DFT results

According to PBEsol, KLaMn₂O₆ [P4/mmm, tetragonal] (without spin polarization) has a volume of 11 Å³/atom.
According to PBEsol, Ti3Ta3Al2C4 [P-3m1] has a volume of 13 Å³/atom.
At the r2SCAN level, SnSi2GeO8 [P1] shows a volume of 15 Å³/atom.
At the MACE-MPA-0+D3(BJ) (machine-learned potential) level, O₃SnSr [Imma, orthorhombic] shows a volume of 13 Å³/atom. As measured, O3SnSr (Pnma) has a volume of 13.13 Å³/atom (diffraction).
At the PBE+D3 level, CaIn₂Si₂ [P4mm, tetragonal] shows a volume of 27 Å³/atom.
At the r2SCAN+D3(BJ) level, ordered Cs₀.₅Rb₀.₅F [P4/mmm, tetragonal] shows a volume of 25 Å³/atom.
At the PBEsol level, ScInGa2O6 [R3] (R3 order with 100% unlike pairs) shows a volume of 11 Å³/atom.
According to MS2, CuAu-ordered In₀.₅Ga₀.₅Sb [P-4m2, tetragonal] has a volume of 31 Å³/atom.
At the PET-MAD-S 1.6 (machine-learned potential) level, BiNaS₂ [R-3m, rhombohedral] (ε_[11-20] = +2%, uniaxial) shows a volume of 24 Å³/atom.
According to r2SCAN, O₁₂ReW₃ [Cm, monoclinic] (at 5 GPa) has a volume of 13 Å³/atom.
At the PET-MAD-S 1.6+D3(BJ) (machine-learned potential) level, NaNbO₃ [R3m, rhombohedral] shows a volume of 12 Å³/atom. Experiment gives NaNbO3 (Pbcm) a volume of 11.89 Å³/atom (diffraction).
At the r2SCAN level, ordered In₀.₇₅Ga₀.₂₅As [R3m, rhombohedral] shows a volume of 27 Å³/atom.
According to PET-OMAD-S (machine-learned potential), C15 Mo₂Zr [Fd-3m, cubic] has a volume of 18 Å³/atom. Experiment gives it a volume of 17.92 Å³/atom (diffraction).
At the PBE+U level, AgMo₂NiO₈ [C2/c, monoclinic] shows a volume of 12 Å³/atom.
According to LDA, NaAg3S2 [Fd-3m] has a volume of 18 Å³/atom. When it is measured, the volume is 19.66 Å³/atom (diffraction).
According to MACE-MPA-0+D3(BJ) (machine-learned potential), AlIn₂O₆Sc [R3, rhombohedral] (-2.4% (0001) biaxial strain) has a volume of 11 Å³/atom.
At the PET-MAD-S 1.6 (machine-learned potential) level, Al₃C₃In [P-6m2, hexagonal] (ε_[0001] = +0.5%, uniaxial) shows a volume of 14 Å³/atom.
At the PBEsol level, GaO₆Sc₃ [R3, rhombohedral] (at 5 GPa) shows a volume of 11 Å³/atom.
According to PBEsol, InNi₃ [Pm-3m, cubic] has a volume of 12 Å³/atom.
According to MACE-MPA-0 (machine-learned potential), AlGaNP [Pmm2, orthorhombic] (ε_[100] = -1%, uniaxial) has a volume of 15 Å³/atom.
According to LDA, Ge2Ga2Te5 [P-3m1] (-2% biaxial strain in the (0001) plane) has a volume of 25 Å³/atom.
At the r2SCAN level, Ta3Nb2N5 [Amm2] (+0.5% biaxial strain in the (001) plane) shows a volume of 11 Å³/atom.
At the WC level, LaNiC2 [Amm2] shows a volume of 14 Å³/atom.
At the PBEsol level, Ta3N5 [Cmcm] shows a volume of 13 Å³/atom. In the lab, Ta3N5 (Cmcm) shows a volume of 12.73 Å³/atom (diffraction).
According to MACE-MPA-0 (machine-learned potential), AlCo [R-3m, rhombohedral] (-2% (0001) biaxial strain) has a volume of 12 Å³/atom.
According to AM05, MoNbW₂ [P2/m, monoclinic] (+1% (001) biaxial strain) has a volume of 16 Å³/atom.
At the PBEsol level, ordered Sn₀.₅Ge₀.₅Se₂ [Cmmm, orthorhombic] shows a volume of 26 Å³/atom.
At the PET-OMAD-S+D3(BJ) (machine-learned potential) level, TiAsCl [P3m1] (-0.5% biaxial strain in the (0001) plane) shows a volume of 18 Å³/atom.
According to WC, scheelite-type NaO₄Re (+2.4% (001) biaxial strain) has a volume of 14 Å³/atom.
At the MACE-MPA-0 (machine-learned potential) level, HgSeTeZn [P2, monoclinic] (+3% (001) biaxial strain) shows a volume of 28 Å³/atom.
According to PET-OMat-S (machine-learned potential), AlAsCo₂Gd₂ [P4mm, tetragonal] has a volume of 19 Å³/atom.
According to PBEsol, Ge₃N₂O₃ [Cmc2₁, orthorhombic] has a volume of 11 Å³/atom.